We ran MACE-MPA-0 (machine-learned potential) on TiOHCl (Pmm2) (-1.6% biaxial strain in the (001) plane) and found that its strain energy per atom is 2.652 meV/atom and its average in-plane stress (tensile positive) is -2.171 GPa.
When GeSSe (P3m1) (+1% uniaxial strain along [1-100]) is calculated with PET-MAD-S 1.6+D3(BJ) (machine-learned potential), the V/N is 21.2 Å³ per atom.
When C1 N1 Ti2 (P$\bar{3}$m1) (in the unit cell of Zr$_{2}$CN) is calculated with DFT (PBEsol), the computed bandgap is 0.00 eV.
We ran DFT (PBEsol) on Cd2 S1 Se1 (P$\bar{4}$m2) and found that its computed bandgap is 0.68 eV.
We ran DFT (LDA) on Ge4 Si3 Ta1 (P$\bar{4}$3m) and found that its computed bandgap is 0.00 eV.
We ran DFT (PBE) on Al6 Cu1 Ir1 Mo1 (I4mm) and found that its D(E) averaged from about 0.2 eV below to about 0.2 eV above E$_{F}$ is 0.404 states/eV per atom.
We ran LAK on Co2 Ir1 Ni1 (P3m1) (+1% strain applied along the [1$\bar{1}$00] axis) and found that its D(E) averaged from about 0.2 eV below to about 0.2 eV above E$_{F}$ is 0.758 states/eV per atom, its electron spin polarization in an energy window around E$_{F}$ is -62.19 % and its largest single-site spin moment (m$_{max}$) is 2.085 Bohr magnetons.
When Sr3GeS (P3m1) (+2% biaxial strain in the (0001) plane) is calculated with SevenNet-l3i5 (machine-learned potential), the strain energy per atom is 5.244 meV/atom and the average in-plane stress (tensile positive) is 1.200 GPa.
When omega-Nb (P6/mmm) is calculated with GFN1-xTB (tight binding), the V/N is 19.8 Å³ per atom. Experiment gives Nb (Im-3m) a volume of 18.56 Å³/atom (diffraction).
When Se1 Ti1 (P6$_{3}$/mmc) is calculated with DFT (PBE), the V/N is 17.3 Å³ per atom. As measured, it has a volume of 17.06 Å³/atom (diffraction).
We ran DFT (LDA) on Ga1 N1 (+2% (0001) biaxial strain) and found that its computed minimum direct energy gap is 1.742 eV. In the lab, unstrained Ga1 N1 (2H, P63mc) shows a band gap of 3.39 eV (direct).
When Co1 Ni1 Ru1 Ta1 (Pmmm) is calculated with DFT (LDA), the magnetic moment is 0.13 μB per atom.
When Ir1 Mo3 O8 (R$\bar{3}$) (-0.8% (0001) biaxial strain) is calculated with DFT (PBE), the V/N is 10.2 Å³ per atom.
When Ge1 Mg1 N2 (P2$_{1}$/c) (+2% (010) biaxial strain) is calculated with DFT (PBE), the electron effective mass is 0.22 m_e.
When Hf1 Mn1 O3 (R3c) is calculated with DFT (r2SCAN) (remark: not the ground state; doubtful), the electron effective mass is 2.43 m_e.
We ran DFT (PBEsol) on Mg1 Pb1 Se1 Te1 (R3m) and found that its enthalpy of formation is -0.71 eV atom⁻¹.